Simulation summary

Crystal; Space group; Case; measured; Method; Remark; Result
Cd4S3Se; I4/mmm; -1% uniaxial strain along [100]; -; DFT-r2SCAN; -; theoretical direct gap Eg,dir 1.313 eV
CdHf2Mg2O8Zn; #44; constrained to the Mg2ZnCdPt2O8 lattice; -; TASK; -; theoretical direct gap Eg,dir 4.870 eV
ordered BaS0.25Se0.75; #166; -; -; r²SCAN50+SOC; -; theoretical direct gap Eg,dir 5.252 eV
Y2ScInN4; Pmmm; -; -; M06-SX; -; theoretical direct gap Eg,dir 2.040 eV
Mg2O8P2Sr; #148; -; -; DFT (LDA); -; theoretical direct gap Eg,dir 5.405 eV
InGeS3; C2/m; -; -; HSE06+D3(BJ); -; theoretical direct gap Eg,dir 1.774 eV
HgCd4Se4Te; Imm2; -; -; DFT-r2SCAN; -; theoretical direct gap Eg,dir 0.550 eV
RbLiS; F-43m; -; -; DFT-HSE06; -; theoretical direct gap Eg,dir 3.494 eV
In3GaP2As2; Amm2; +3.38% shear strain between [100] and [010]; -; GW (G₀W₀@HSE06); -; theoretical direct gap Eg,dir 0.915 eV
F6SnSr; #166; -; -; r²SCAN0; -; theoretical direct gap Eg,dir 8.589 eV
F6GeSr; #225; -; -; DD-r²SCANH+SOC; -; theoretical direct gap Eg,dir 13.46 eV
O5P2Rb2S; #44; constrained to the Cs2P2SO5 lattice; -; DFT-HSE06; -; theoretical direct gap Eg,dir 5.359 eV
InScSe3Zn; #63; biaxial ε∥ = +2%, (010) plane; -; DFT-PBEsol; -; theoretical direct gap Eg,dir 1.082 eV
InN3Sc2; #139; at 20 gigapascals; -; revPBE0; -; theoretical direct gap Eg,dir 2.300 eV
ordered Zn0.5Cd0.5At2; #17; +5.4% [010]/[001] shear strain; -; DFT-HSE06; -; "theoretical direct gap Eg,dir 2.599 eV; strain energy 2.798 meV/atom; shear stress τ 0.365 GPa"
N2O2S2Se; #15; at 2 gigapascals; -; DD-RSH-CAM; -; theoretical direct gap Eg,dir 2.906 eV
BaNb2O6; C2/m; -2.4% uniaxial strain along [001]; unstrained BaNb2O6 (C2221): band gap = 3.77 eV (powder, diffuse reflectance); HISS+SOC; -; "theoretical direct gap Eg,dir 5.958 eV; strain energy 4.022 meV/atom; stress along the uniaxial loading direction (positive for tension) -3.579 GPa"
Cd5SSe5Zn; #146; biaxial ε∥ = +1%, (0001) plane; -; r²SCAN+rVV10; -; theoretical direct gap Eg,dir 1.270 eV
Cd4Zn2STe5; P3m1; -; -; DFT (LDA); doubtful: the gap is so narrow that the bands may be crossed or inverted; theoretical direct gap Eg,dir 0.143 eV
Cd4S3Se2Zn; #44; -; -; DFT-HSE06; -; theoretical direct gap Eg,dir 1.741 eV
wurtzite AlAs; #186; -; AlAs (F-43m): smallest direct gap = 3.1 eV (0 K, at zone centre); DFT-HSE06; -; theoretical direct gap Eg,dir 2.549 eV
In3Sc2Se6Y; #12; -; -; DFT-PBEsol; doubtful: the gap is so narrow that the bands may be crossed or inverted; theoretical direct gap Eg,dir 0.621 eV
K2SICl3Br2; Fmm2; -; -; DD-r²SCANH; -; theoretical direct gap Eg,dir 3.079 eV
CsK2SbO4; I-42m; at 5 GPa; -; DD-RSH-CAM; -; theoretical direct gap Eg,dir 7.252 eV